Simulation summary

Crystal  Symmetry  Case  experiment  Functional  Remark  Calculated Eg (direct) [eV]
LuAlO3  R3c  -  -  DFT-HSE06  -  7.026
In2AlN3  P-3m1  +0.8% biaxial strain in the (0001) plane  -  DFT-HSE06  -  2.226
orthorhombic lanthanum scandium oxide  Pnma  +2.4% strain applied along the [010] axis  unstrained LaScO3 (Pnma): band gap = 6.0 eV (onset of optical conductivity)  evGW0@r²SCAN  -  7.039
Ag2GeSeTe  P21/m  -  -  DFT-r2SCAN  doubtful: the gap is so narrow that the bands may be crossed or inverted  0.508